Simulation summary

Within DFT (r2SCAN), PbSn2Te3 [No. 164] is found to have a volume of 33.2 Å³ per atom.
Within MACE-MPA-0 (machine-learned potential), In4NP2As [No. 8] is found to have a volume of 23.9 Å³ per atom.
Within PET-OMAD-S (machine-learned potential), InAlO3 [No. 194] is found to have a volume of 10.9 Å³ per atom.
H2InCl5 [P1] was studied in r2SCAN+D3(BJ)-ATM, where its volume equals 24.2 Å³ per atom.
Within r2SCAN+SOC, K4PdPtH4 [Cmmm] is found to have a volume of 20.5 Å³ per atom.
Li2O [Fm-3m] was studied in DFT (LDA), where its volume equals 7.8 Å³ per atom. Experiment gives Li2O (Fm-3m) a volume of 8.23 Å³/atom (diffraction).
Within SevenNet-0 (machine-learned potential), magnesium nitride [No. 194] ((0001) biaxial strain, ε = -0.75%) is found to have a volume of 12.8 Å³ per atom.
Pt5GaP [No. 123] was studied in r2SCAN+SOC, where its volume equals 15.0 Å³ per atom.
Within DFT-PBEsol, MgZrRh [No. 129] is found to have a volume of 17.9 Å³ per atom.
Within DFT (r2SCAN), Zr4RuCu [No. 123] is found to have a volume of 19.3 Å³ per atom.
La7GaO12 [No. 1] was studied in DFT-PBEsol, where its volume equals 15.7 Å³ per atom.
Ga3AlAs4 [No. 8] was studied in GFN1-xTB (tight binding), where its volume equals 24.8 Å³ per atom.
HfTaNbC2 [No. 44] was studied in DFT-PBEsol, where its volume equals 13.5 Å³ per atom.
Within DFT (r2SCAN), MnFe5P [No. 123] (remark: doubtful: it relaxed to a cell whose proportions differ from the given one's by over 8%) is found to have a volume of 12.9 Å³ per atom.
ScRhCuMg [F-43m] was studied in OFR2, where its volume equals 15.6 Å³ per atom.
Within MACE-MPA-0 (machine-learned potential), FeCoNi2 [No. 123] is found to have a volume of 11.2 Å³ per atom.
ZrRhAl2 [No. 63] was studied in DFT-PBEsol, where its volume equals 16.6 Å³ per atom.
RhPd2Sn [No. 123] was studied in DFT-PBEsol, where its volume equals 15.4 Å³ per atom.
Within hybrid DFT (HSE06), Sr2Rh3Sn [No. 166] is found to have a volume of 20.5 Å³ per atom.
TaWMoAs3 [No. 146] was studied in DFT (r2SCAN), where its volume equals 16.6 Å³ per atom.
SrCaO2 [No. 123] was studied in DFT (LDA), where its volume equals 14.9 Å³ per atom.
Within DFT (r2SCAN), Ti4AlSn [C2/m] is found to have a volume of 17.4 Å³ per atom.
Within r2SCAN+D3(BJ), tin sesquioxide [No. 14] is found to have a volume of 13.9 Å³ per atom.
Within r2SCAN+rVV10, Ca3Bi2Se6 [No. 166] is found to have a volume of 27.4 Å³ per atom.
SrBi2O6 [No. 162] was studied in DFT (LDA), where its volume equals 15.4 Å³ per atom. Measurements on SrBi2O6 (P-31m) find a volume of 15.77 Å³/atom (diffraction).
Within HISS, Ba8Zn3Cd [C2/m] is found to have a volume of 45.8 Å³ per atom.
Within DFT (r2SCAN), mercury(II) oxide [No. 160] is found to have a volume of 17.6 Å³ per atom. As measured, HgO (Imm2) has a volume of 16.13 Å³/atom (diffraction).
Within DFT-PBEsol, stannite Cu2MnSnS4 [I-42m] (+1.5% biaxial strain in the (110) plane) is found to have a volume of 19.9 Å³ per atom.
Within DFT (LDA), TiRuAu2 [No. 123] is found to have a volume of 15.0 Å³ per atom.
Within DFT-PBEsol, Hg4SSeTe2 [R-3m] (at 1.5 GPa) is found to have a volume of 23.8 Å³ per atom.
Within TM, Sr2CdO3 [No. 71] is found to have a volume of 15.8 Å³ per atom.
Within AM05, TaZr3C2N2 [No. 65] is found to have a volume of 11.8 Å³ per atom.